First-principles data

a hybrid's calculation of manganese's light (HSE06 ΔSCF on r2SCAN+U's structure, scaled to measurement) predicts that Ba<sub>2</sub>SrMgTa<sub>2</sub>O<sub>9</sub> (P3m1) has a Mn²⁺ emission energy of 1.65 eV.

r2SCAN+rVV10 predicts that HfSnS3 (P21/m) has a shear elastic modulus of 15 GPa and a Young's modulus of 38 GPa.

r²SCAN gives Mg<sub>2</sub>PtO<sub>4</sub> (I-42d) a V/N of 11 Å^3/atom.

the study of adsorption in HSE06 (starting from r2SCAN+rVV10's structures) predicts that the (001) surface of CuGaGeTe4 (I-4) (slab: large) has a CO adsorption energy (HSE06) of -0.01 eV.

r2SCAN+rVV10 predicts that In2(CN2)3 (C2/m) has a density ρ of 3.83 g/cm³, an E<sub>compound</sub> − E<sub>competing</sub> phases of 21 meV/atom and a crystal binding energy relative to isolated atoms of 5.25 eV atom⁻¹.

r²SCAN gives AgMg<sub>2</sub>AlS<sub>4</sub> (I-4) a bulk modulus B of 65 GPa.

r2SCAN+rVV10 gives In<sub>2</sub>Bi (P6<sub>3</sub>/mmc) a total magnetic moment per atom of 0.0 μB per atom.

r²SCAN predicts that Na<sub>2</sub>LiBa<sub>4</sub>AgTe<sub>4</sub>F<sub>4</sub> (P222) has a bulk modulus B of 38 GPa.

r²SCAN predicts that YbIrGa (Pnma) has a bulk modulus B of 120 GPa.

G0W0@r2SCAN predicts that Sc3RhS6 (Fdd2) has a calculated E<sub>g</sub>,dir − E<sub>g</sub> (G0W0, no excitonic effects) of 0.00 eV.

HSE gives Cs<sub>2</sub>NaGdH<sub>2</sub>F<sub>4</sub> (P-3m1) a formation energy per atom of -2.4 eV atom⁻¹.

r2SCAN+rVV10 gives CsAgZrTe<sub>2</sub>S (Cmcm) a formation energy per atom of -1.1 eV atom⁻¹.

r²SCAN gives the (001) surface of MnAl (C2/m) a work function Φ of 4.6 eV.

r²SCAN gives Sr<sub>3</sub>MoO<sub>6</sub> (P1) a formation energy per atom of -2.9 eV atom⁻¹.

r²SCAN gives Ru<sub>8</sub>CuAl (P2/m) a bulk modulus B of 278 GPa.

derived from HSE06, and from the study of doping limits (r2SCAN+rVV10, against HSE06's band edges) gives In<sub>2</sub>SiSe<sub>4</sub> (I222) an energy difference between the n-type and p-type doping limits of 0.46 eV.

HSE predicts that Ca<sub>2</sub>MgTeO<sub>6</sub> (R3) has a calculated bandgap of 5.3 eV.

r2SCAN+rVV10 predicts that MgIn<sub>2</sub>(105) surface (I4/mmm) has a work function Φ of 4.0 eV.

r2SCAN+rVV10 gives K2CuVTe4 (Fddd) a shear elastic modulus of 7 GPa and a Young's modulus of 18 GPa.

HSE gives Sc<sub>2</sub>Al<sub>2</sub>C<sub>3</sub> (R-3m) a calculated smallest direct band-gap energy E<sub>g</sub>,dir of 1.35 eV.

r2SCAN+rVV10 gives BaTeSe<sub>3</sub> (Pnma) a calculated bandgap of 0.0 eV.

r²SCAN predicts that Fe<sub>2</sub>Co<sub>3</sub>Al (P-3m1) has an E<sub>compound</sub> − E<sub>competing</sub> phases of -1 meV/atom and a density of states at the Fermi level of 0.15 per eV per atom.

r²SCAN predicts that SrLa3Sc2Ir2O12 (P1) (remark: the magnetic order is undecided) has a max. atomic moment of 0.27 μ_B, a magnetization of 0.05 T, a magnitude of the spin polarisation P at the Fermi energy of 96 % and an E(lowest non-FM order) − E(FM) of 2 meV per magnetic atom.

r²SCAN gives MnFe<sub>4</sub>As<sub>4</sub> (I4/m) a density ρ of 7.19 g/cm³, an E<sub>compound</sub> − E<sub>competing</sub> phases of 49 meV/atom, a crystal binding energy relative to isolated atoms of 3.83 eV atom⁻¹ and a density of states at the Fermi level of 0.46 per eV per atom.

r²SCAN gives VCoB<sub>3</sub>(010) surface (Cmcm) (treated as non-magnetic) a surface energy of 2.7 J m-2.

r²SCAN predicts that Fr<sub>2</sub>Mo<sub>2</sub>O<sub>7</sub>(001) surface (P-1) has an IP of 7.1 eV.

SCAN predicts that SrAs2O6 (P-31m) has a formation energy per atom of -1.9 eV atom⁻¹.

r²SCAN gives Y<sub>5</sub>Ru<sub>2</sub>Rh<sub>2</sub>(001) surface (I4/mmm) a H<sub>2</sub> adsorption energy ΔE<sub>ads</sub> in the molecular state from r2SCAN of -0.12 eV.

r²SCAN predicts that TiNbN2 (P4/nmm) has a bulk modulus B of 309 GPa.

HSE gives CsKGe2 (P23) a calculated bandgap of 1.3 eV.

r²SCAN predicts that Hf<sub>5</sub>CuGe<sub>3</sub> (P6<sub>3</sub>/mcm) has a formation energy per atom of -0.6 eV atom⁻¹.

G0W0@r2SCAN, with spin-orbit coupling where it matters, averaged at 300 K, over all directions gives PbZrO<sub>3</sub> (Amm2) (start: r²SCAN, carriers: electrons) a G0W0 avg. electron mass m* of 0.40 m_e.